Calculated properties

compound  space group  case  functional  remark  result  observed
MoSeTe  No. 164  +1% biaxial strain in the (0001) plane  PET-OMAD-S+D3(BJ) (machine-learned potential)  -  average volume per atom 21.0 A^3/atom  -
diiron silicide  No. 164  -  DFT (PBE)  -  cell length a 3.926 Å; c-axis length 4.834 Å; density 7.193 g/cm3; nearest-neighbor distance averaged over all atoms 2.384 Å  a = 4.05, c = 5.09 Å (hexagonal); Fe2Si (phase not stated): density = 7 g/cm³
ScBSb2  No. 156  -  MACE-MPA-0 (machine-learned potential)  doubtful: it relaxed to a cell whose proportions differ from the given one's by over 8%  average volume per atom 23.5 A^3/atom  -
BN  -  sheet, +1.5% biaxial strain in its plane  DFT (PBE)  -  ionization potential (IP) 5.88 eV  -
Mn2FeTe3  R-3c  +3% biaxial strain in the (0001) plane  DFT (PBEsol)  -  average volume per atom 20.0 A^3/atom  -
alpha′-Ag3In  Pm-3m  +3% uniaxial strain along [001]  DFT-LDA  doubtful: the k-mesh, or the interpolation on it, may be too coarse  average volume per atom 17.2 A^3/atom  unstrained Ag3In (Pm-3m): volume = 17.79 Å³/atom (diffraction)
Cd3SeTe2  No. 119  -  DFT (PBE)  -  average volume per atom 34.3 A^3/atom  -
BaSr2Pb3O9  No. 164  on the lattice of BaSr2Ti3O9  HSE06 hybrid DFT  -  calculated band-gap energy 1.34 eV  -